According to DFT (r2SCAN), monoclinic Gd(IO3)3 (gadolinium(III) iodate) (space group P2_1/c) has a cell volume per atom of 15.3 A^3/atom. When it is measured, the volume is 15.49 Å³/atom (diffraction).